Simulation summary

When FrOsF₆ in No. 166 (+2% biaxial strain in the (10-10) plane) is calculated with MN15-L, the largest spin moment on one atom is 2.511 μB.
When BaSrCrTaO₆ in No. 216 is calculated with PBEsol (remark: not the ground state), the shear modulus (Hill average) is 109.9 GPa, the Young's modulus (Hill average) is 273.9 GPa, the highest zone-centre vibration of the computed cell is 809.9 cm⁻¹, the largest spin moment on one atom is 2.395 μB, the energy of mixing from Sr2CrTaO6 and Ba2CrTaO6 in the I4/m structure is 6.936 meV/atom and the Poisson's ratio (Hill average) is 0.246.
We ran r2SCAN on AgGa₃As₂Se₂ in No. 115 (-1.2% biaxial strain in the (110) plane) and found that its energy relative to the unstrained cell is 1.901 meV/atom and its mean in-plane stress, positive in tension is -1.084 GPa.
We ran PBEsol on LiMgTeI in No. 160 and found that its shear modulus (Hill average) is 7.69 GPa, its Young's modulus (Hill average) is 20.82 GPa, its elastic constant C11 is 39.66 GPa, its elastic constant C12 is 20.56 GPa and its elastic constant C13 is 15.34 GPa.
When corundum-type vanadium trioxide is calculated with HSEsol, the net magnetic moment is 0.80 μB/atom.
When Ag₃AlGa₂Se₆ in No. 5 is calculated with PBEsol, the shear modulus (Hill average) is 18.09 GPa, the Young's modulus (Hill average) is 49.36 GPa, the highest zone-centre vibration of the computed cell is 346.0 cm⁻¹, the energy of mixing from AgAlSe2 and AgGaSe2 in the P-4m2 structure is 1.254 meV/atom, the Poisson's ratio (Hill average) is 0.364 and the longitudinal speed of sound in a polycrystal is 3.923 km/s.
When Al₄AsBi₃ in No. 160 is calculated with SevenNet-l3i5 (machine-learned potential), the lowest optical phonon at the zone centre (negative if imaginary) is 25.60 cm⁻¹.
We ran PBEsol+SOC on Co₄Ir₂Ni₃ in No. 12 and found that its density of states within about 0.4 eV of the Fermi level is 1.492 states/eV per atom, its largest spin moment on one atom is 1.453 μB and its largest orbital moment on one atom, in size is 0.133 μB.
We ran MS1 on In2Al2PSb3 in Pmm2 and found that its formation energy is -0.22 eV/atom.
When Y₃Au₂ in No. 65 is calculated with r2SCAN, the volume is 26.7 Å³/atom. In the lab, Y3Au2 (P4/mbm) shows a volume of 25.38 Å³/atom (293 K, diffraction).
We ran r2SCAN on CdZn3Se3Te in P3m1 (+1.5% uniaxial strain along [11-20]) and found that its calculated smallest direct gap is 0.263 eV.
We ran PET-MAD-S 1.6 (machine-learned potential) on ScAu₃Al₂ in No. 123 and found that its lowest optical phonon at the zone centre (negative if imaginary) is 35.50 cm⁻¹.
When ordered Cd₀.₈Zn₀.₂Se₀.₂Te₀.₈ in No. 119 (-0.75% biaxial strain in the (001) plane) is calculated with PBEsol, the volume is 31.4 Å³/atom.
We ran PBEsol on Fr2BaPbF6 in R3 and found that its calculated band gap is 4.56 eV.
We ran PBEsol on InAlTe₃ in No. 161 and found that its elastic constant C44 is 13.85 GPa, its Poisson's ratio (Hill average) is 0.349, its longitudinal speed of sound in a polycrystal is 3.554 km/s, its transverse speed of sound in a polycrystal is 1.712 km/s and its elastic Debye temperature is 186.4 K.
When K6F4BrCl in C2/m is calculated with HSE06, the calculated band gap is 6.25 eV.
We ran HSE06 on Ga6AlAsSb6 in Imm2 and found that its longest distance from Al to its first shell of neighbours is 2.670 Å.
When CsIO₃ (cesium iodate) in No. 160 is calculated with r2SCAN+D4, the formation energy is -1.13 eV/atom. In the lab, CsIO3 (phase not stated) shows a formation enthalpy of -525.9 kJ/mol (298 K).
When ordered In₀.₅Al₀.₅Sb in No. 115 is calculated with PBEsol on HSE06 bands + spin-orbit coupling (remark: doubtful: differences from other cells or methods may come from unequal k-meshes, smearings or other settings), the electron mobility at 300 K (mean over directions) is 7068 cm²/(V s), the electron mobility at 300 K (in the basal plane) is 7009 cm²/(V s) and the electron mobility at 300 K (along c) is 7187 cm²/(V s).
We ran CAM-B3LYP on orthorhombic barium disilicide (-2% uniaxial strain along [010]) and found that its calculated smallest direct gap is 4.280 eV. Measurements on BaSi2 (Pnma) find a smallest direct gap of 1.39 eV (film, 500 nm, 295 K, direct absorption edge from photocurrent spectrum).
We ran HLE17 on Tl₂PdO₂ in No. 36 and found that its hole mass (harmonic mean over directions) is 0.827 m_e.
When KLaSrF6 in P3 is calculated with LDA (remark: doubtful: it includes the strain energy of another functional's geometry), the formation energy is -4.02 eV/atom.
We ran HSE06 on KAlSi in No. 194 and found that its calculated band gap is 0.89 eV.
We ran HSE06 on ceria (cerium(IV) oxide) in No. 225 and found that its calculated smallest direct gap is 3.758 eV. In the lab, CeO2 (Fm-3m) shows a smallest direct gap of 3.27 eV (cubic fluorite, powder, UV-vis absorption).